Computed values

Formula & Symmetry & System & Functional & Volume per atom [A^3/atom] & experiment \\
\hline
RhLiRb$_2$F$_6$ & P$\bar{3}$m1 & - & PBEsol & 15.5 & - \\
Zn$_4$CdMgO$_6$ & P2/m & under biaxial strain of -0.8% in the (001) plane & r²SCAN & 10.2 & - \\
ditantalum pentoxide (Ta$_2$O$_5$) & Pmmn & - & PBEsol & 13.8 & Ta2O5 (Pmmm): volume 12.73 Å³/atom (diffraction) \\
Ba2Sn3 & Immm & -0.8% biaxial strain in the (010) plane & PET-OMat-S (machine-learned potential) & 36.5 & - \\
SnTiSe$_4$ & P3m1 & - & LDA & 22.8 & - \\
AlGaO$_3$ & R3c & uniaxial [0001] strain of -2% & PBE & 9.3 & - \\
yttrium orthoniobate (YNbO$_4$) & P2$_1$ & under biaxial strain of -2% in the (001) plane & PBEsol & 11.5 & unstrained YNbO4 (C2/c): volume 12.36 Å³/atom (diffraction) \\
GaBAsSb & R3m & - & LDA & 19.1 & - \\
MgCu2TiO4 & C2/m & +1% biaxial strain in the (100) plane & PET-MAD-S 1.6 (machine-learned potential) & 11.5 & - \\
BiMg$_2$SbN$_4$ & I$\bar{4}$m2 & - & PET-OMat-S (machine-learned potential) & 12.7 & - \\
Li$_6$NBr$_3$ & I4/m & uniaxial [100] strain of -1.5% & PBE & 17.8 & unstrained Li6NBr3 (Fm-3m): volume 17.59 Å³/atom (diffraction) \\
NbP & Fm-3m & - & revPBE & 16.5 & - \\
Al$_2$GaIn$_3$Sb$_6$ & Cm & - & PBEsol & 31.8 & - \\
BaAl2TiO6 & P4/mmm & - & PBEsol & 10.2 & - \\
InCd$_2$YO$_5$ & P6$_3$/mmc & - & SevenNet-0 (machine-learned potential) & 15.7 & - \\
MoTaHfC$_3$ & P$\bar{3}$m1 & under 10 GPa pressure & PBEsol & 10.8 & - \\
PbSi$_5$N$_8$ & R$\bar{3}$m & under biaxial strain of +4.5% in the (0001) plane & PET-OMat-S (machine-learned potential) & 10.3 & - \\
In$_7$PAs$_6$ & R3 & - & GFN1-xTB (tight binding) & 27.9 & - \\
Al2CS & P3m1 & -1.6% biaxial strain in the (11-20) plane & MACE-MPA-0 (machine-learned potential) & 15.3 & - \\
Ga$_2$CdGeN$_4$ & I$\bar{4}$ & - & SevenNet-l3i5 (machine-learned potential) & 12.6 & - \\
Cu$_3$NaO$_2$ & R$\bar{3}$m & - & PBEsol & 14.3 & - \\
KPCO & R3m & - & LDA & 23.6 & - \\
MgBa$_2$Cl$_4$I$_2$ & I4/mmm & under 1.5 GPa pressure & PBE & 36.6 & - \\
Cd3Sc2O6 & R3m & - & PBEsol & 14.2 & - \\